Computed values

hexagonal Ta₃Pd₂S₆ in #194 by r2SCAN meta-GGA -> shear modulus 29 GPa, Young's modulus 80 GPa
ilmenite-type ZnSnO₃ by G0W0 with spin-orbit coupling -> calculated band gap 3.74 eV [measured: optical gap = 3.7 eV (at an unstated temperature, by optical absorption)]
orthorhombic Ba₆Ca₂HgSe₃O₁₈ in #71 by HSE06 hybrid DFT -> calculated band gap with spin-orbit coupling 2.62 eV, density 6.54 g/cm³, energy above competing phases 71 meV/atom
(100) tetragonal Mg₂PdTe₂ surface in #122 by r²SCAN+rVV10 -> ionization potential 4.64 eV
rhombohedral Li₄Mg₉Ta₂O₁₆ in #166 by HSE06 hybrid DFT -> calculated band gap 5.73 eV
tetragonal ZnAl₂SiAs₄ in #121 by HSE06 hybrid DFT -> calculated band gap 1.95 eV
hexagonal Bi₂Te₃ in #186 by r²SCAN+D4 -> bulk modulus 27 GPa [measured: Bi2Te3 (R-3m): bulk modulus = 28.1 GPa (powder, equation-of-state fit below 3.2 GPa)]
Pb4CdSe5 in R-3m by r²SCAN+rVV10 -> density 8.04 g/cm³, cohesive energy 3.39 eV/atom